DFT results

Crystal & Symmetry & Case & Functional & Remark & Result & observed \\
\hline
RbNaCdTe2 & C2 & - & PBEsol & - & lattice parameter a 6.652 angstrom; b-axis length 6.650 angstrom; cell parameter along the c axis 8.295 angstrom; calculated density 4.702 g/cm³; mean NN distance 3.133 angstrom & - \\
monoclinic Cd₅HgS₃Te₃ & Cm, no. 8 & - & HSE06 & - & volume 30 Å3/atom & - \\
Hf4MoWPb2 & P4/mmm & +2% biaxial strain in the (100) plane & r2SCAN & - & density of states within about 0.2 eV of the Fermi energy 0.455 states/eV per atom; ⟨σ∥⟩ (tension positive) 2.826 GPa & - \\
hexagonal UPdGe & P6̄2m, no. 189 & - & SevenNet-0 (machine-learned potential) & - & volume 20 Å3/atom & - \\
SrAg2SnS3Se & P1 & +0.75% uniaxial strain along [010] & r2SCAN & - & computed direct gap Eg,dir 1.049 eV & - \\
α-ThSi2-type lanthanum disilicide & - & - & r2SCAN & - & volume 22 Å3/atom & - \\
tetragonal Ca₂TiO₄ & P4₁22, no. 91 & uniaxial [001] strain of +1% & HSE06 & - & lattice parameter a 6.542 angstrom; cell parameter along the c axis 8.890 angstrom; calculated density 3.352 g/cm³; mean NN distance 2.036 angstrom; smallest first-neighbour distance of calcium 2.228 angstrom; d_max from Ca to its first coordination shell 2.370 angstrom & - \\
orthorhombic Al₂BiSbO₈ & Immm, no. 71 & - & PBEsol & - & volume 11 Å3/atom & - \\
L10 PdFe & - & - & WC & not the ground state & magnetic moment 0.0 μ_B/atom & Fe0.5Pd0.5 (alloy, Fm-3m): saturation moment per atom 1.586 μB \\
orthorhombic Sc₆Zn₅Si & Cmmm, no. 65 & - & LDA & - & volume 17 Å3/atom & - \\
monoclinic C₁₀H₂Cl₂O₂S₂ & P2₁/c, no. 14 & - & r2SCAN+D3(BJ) & without LO-TO splitting & highest phonon wavenumber at q = 0 (without LO–TO splitting) 3243 cm-1 & - \\
NbRu4Co3 & Cmm2 & at 1.5 GPa & r2SCAN & - & magnetic moment 0.5 μ_B/atom & - \\